Simulation summary

crystal  space group  method  result  measured
tavorite LiFe(PO₄)F  -  r2SCAN+U  total magnetic moment per atom 0.00 μ_B/atom  -
RbScOF₂  I4/mmm, #139  DFT-PBE  total magnetic moment per atom 0.00 μ_B/atom  -
MgAl₂Se₄  P3̄m1, #164  r2SCAN+rVV10  theoretical density 3.90 g/cm³; energy of cohesion 4.00 eV/atom  -
Cr₃WO₈  Immm, #71  r2SCAN+U  V/N 10.2 Å³/atom  -
KSiBO₄  P6₃, #173  an optimally tuned hybrid  theoretical band gap E_g 9.37 eV  -
MnPO₃F  P3̄m1, #164  r2SCAN+rVV10  enthalpy of formation -2.47 eV/atom  -
K₂AuBr₄  P4/mmm, #123  DFT-r2SCAN  theoretical E_g^dir 0.63 eV  -
LiEuAlO₃  Cc, #9  DFT-r2SCAN  theoretical density 5.03 g/cm³; decomposition energy ΔE_d (compound minus competing phases) 82 meV/atom; energy of cohesion 5.55 eV/atom  -
WFe₄CoAl₄  P4/nmm, #129  DFT-r2SCAN  theoretical density 8.15 g/cm³; decomposition energy ΔE_d (compound minus competing phases) 51 meV/atom; energy of cohesion 4.80 eV/atom; DOS at E_F 0.35 per eV per atom  -
CsK₄Br₅  I4/mmm, #139  DFT-r2SCAN  total magnetic moment per atom 0.00 μ_B/atom  -
TaNbW₂B₄  Pmm2, #25  DFT-r2SCAN  enthalpy of formation -0.64 eV/atom  -
β-AgVO₃  Cm, #8  DFT-r2SCAN  enthalpy of formation -1.85 eV/atom  -
ScMnBi₂  P3̄m1, #164  DFT-r2SCAN  enthalpy of formation -0.39 eV/atom  -
KMnO2  C2/m  harmonic phonons (r2SCAN+U+rVV10, with PBEsol+U's Born charges)  minimum Γ-point optical phonon frequency using r2SCAN with a Hubbard U correction (imaginary modes negative) 131 1/cm; r2SCAN+U maximum zone-center phonon frequency without the nonanalytic correction 592 1/cm; minimum phonon frequency over cell-doubling q-points calculated with r2SCAN+U (negative values indicate imaginary modes) 63 1/cm; wavenumber of the largest imaginary mode at the r²SCAN+U level (written as negative, 0 if absent) 0 1/cm; maximum phonon frequency (r2SCAN+U) 673 1/cm; average phonon frequency (r2SCAN+U) 312 1/cm  -
CoAs₂P  Immm, #71  r2SCAN+rVV10  enthalpy of formation -0.34 eV/atom  -
elpasolite Rb₂NaBiF₆  -  DFT-HSE06  V/N 18.7 Å³/atom  volume = 18.24 Å³/atom (diffraction)
KFeO  I4/mmm, #139  DFT-r2SCAN  theoretical density 2.97 g/cm³; decomposition energy ΔE_d (compound minus competing phases) 212 meV/atom; energy of cohesion 3.84 eV/atom  -
MgBe₂O₃  Pbcn, #60  DFT-r2SCAN  theoretical density 3.06 g/cm³; decomposition energy ΔE_d (compound minus competing phases) 65 meV/atom; energy of cohesion 5.88 eV/atom  -
Rb₂SbCl₆  C2/m, #12  DFT-r2SCAN  enthalpy of formation -1.56 eV/atom  -
Mn(IO3)F  Pnma  DFT-r2SCAN  largest local moment 4.13 μB; magnetization 0.00 T; FM stabilisation energy against the most favourable competing order -17 meV per magnetic atom  -
YMgTl  P6̄2m, #189  DFT-PBE  total magnetic moment per atom 0.00 μ_B/atom  -
KNiInF6  P-31c  r2SCAN+U  theoretical density 3.71 g/cm³; decomposition energy ΔE_d (compound minus competing phases) 28 meV/atom  -
Zr₂Sn₂Se₅S  Pmn2₁, #31  HSE06+D3  V/N 24.9 Å³/atom  -
orthorhombic La2CoO4  Cmce  DFT-r2SCAN  theoretical density 6.90 g/cm³; decomposition energy ΔE_d (compound minus competing phases) 26 meV/atom; energy of cohesion 6.37 eV/atom  -